Simulation summary

According to DFT (PBEsol), a (001)-oriented iron diantimonide surface (space group Pnnm) (slab thickness = 4.7 Å) has a net spin moment of 0.5 μ_B/atom. At the DFT (PBEsol) level, the (11-20) surface of nickeline (NiAs) (space group P63/mmc) (3.6 Å film) shows a vacuum work function of 4.6 eV. According to DFT (PBE), a 2D form of molybdenum ditelluride has an a-axis length of 3.545 Å, a mean nearest-neighbour distance of 2.730 Å, a vertical height h between the lowest and highest atoms of 3.612 Å and a mean bond length at the Te site for 3-fold coordination of 2.730 Å. According to DFT (PBE), a neutral Si vacancy (V_Si) (site 1 of 2) in HfO8Si2Zr (space group I-4m2) (relative to the pure elements, supercell of 36 atoms) has a formation energy of 14.5 eV. According to DFT (PBE), a (0001) surface slab of HfSn2 (approximately 13 Å thick, with Ga on the outermost Sn sites) has a mean nearest-neighbour distance of 2.888 Å, a vertical height h between the lowest and highest atoms of 10.04 Å and a distance from a substituent to the closest unsubstituted atom of the slab of 2.843 Å. At the DFT (PBEsol) level, a neutral Mg vacancy (site 1 of 2) in MgZn2O3 (space group P3m1) (36-atom cell, from the pure elements) shows a formation energy of 8.5 eV. According to DFT (PBE), Mn2Co3Ni3 (space group P-4m2) has an a-axis length of 3.563 Å and a c-axis length of 6.984 Å. At the DFT-LDA level, a (11-20)-oriented ordered Si0.5Ge0.5 surface (space group P3m1) (H-terminated 5.9 Å slab) shows a computed minimum direct band gap of 1.456 eV. According to DFT (PBEsol), BiFe4Sb3V4 (space group P-43m) (remark: doubtful: the gap is so narrow that the bands may be inverted) has a me* of 0.55 m0. According to PET-OMat-S (machine-learned potential), Ca2SnGe (space group Amm2) has a volume of 28 Å3/atom. According to DFT (PBE), the (001) surface of TiO2 (space group Pnma) (18.0 Å film) has a valence band maximum below the vacuum level of 6.6 eV. Experiment gives TiO2 (P42/mnm) an ionisation energy of 7.57 eV (single crystal, (001) face, UPS work function plus XPS valence-band edge). At the DFT (r2SCAN) level, a (11-20)-oriented RhRu surface (space group R-3m) (slab thickness = 6.7 Å) shows a vacuum work function of 4.3 eV. According to PBE+D4, BaCd2Sb2 (space group P-3m1) (remark: doubtful: it includes the strain energy of another functional's geometry) has an enthalpy of formation of -0.5 eV atom⁻¹. At the revTPSS level, HfN5NbZr3 (space group Imm2) (remark: doubtful: it includes the strain energy of another functional's geometry) shows an enthalpy of formation of -1.7 eV atom⁻¹. At the hybrid DFT (HSE06) level, a (100) surface slab of ordered Zr0.5Ti0.5O2 (approximately 10 Å thick, with S on the outermost O sites) shows a conduction band minimum below the vacuum level of 4.3 eV. At the hybrid DFT (HSE06) level, a neutral Te vacancy (3-fold site) in a sheet of Bi4Te3Se3 (20-atom cell) (remark: doubtful) shows a valence band maximum below the vacuum level of 5.3 eV. At the DFT-LDA level, the (110) surface of Fe3Si (space group Fm-3m) (9.9 Å film) shows a vacuum work function of 5.1 eV. At the DFT (PBEsol) level, a (110)-oriented CNNbTi surface (space group P4/mmm) (slab thickness = 6.5 Å) shows a surface formation energy of 1.6 J m-2. At the DFT (PBEsol) level, a Fe-on-Ga substitution (Fe_Ga) (site 3 of 3) in ordered In0.25Ga0.75N (space group P3m1) (sublattice concentration 1/12) shows an a-axis length of 3.266 Å, a c-axis length of 10.71 Å, an average distance from the impurity site to the 4 nearest atoms of 1.968 Å and a relative change in volume per atom of 0.095 %. At the DFT (PBE) level, the (0001) surface of dhcp Co (space group P63/mmc) (6.1 Å film) shows a vacuum work function of 4.9 eV. In the lab, Co (hcp, P63/mmc) shows a work function of 5.1 eV ((0001) face, 300 K, photoemission). At the DFT (PBEsol) level, a (110)-oriented Fe2NiPt surface (space group Pmmm) (slab thickness = 4.2 Å) shows a surface formation energy of 2.2 J m-2. According to PET-MAD-S 1.6+D3(BJ) (machine-learned potential), a 2D form of ordered Hf0.5Zr0.5Se2 (space group C2/m) (2-layer-thick film) has an energy of cleavage of 0.3 J m-2. According to DFT (PBEsol), a (110)-oriented BCoFe surface (space group Fmmm) (slab thickness = 7.1 Å) has a vacuum work function of 4.6 eV. At the HSEsol level, a N-on-O substitution (N_O) (site 10 of 12) in ordered W0.25Mo0.75O3 (space group Pm) (doped with 8.33% nitrogen) (remark: doubtful: the step to a band edge, which was taken from another method's bands, may not hold here) shows a computed largest gap near EF of 0.668 eV and a computed electronic gap between occupied and empty levels of 0.668 eV.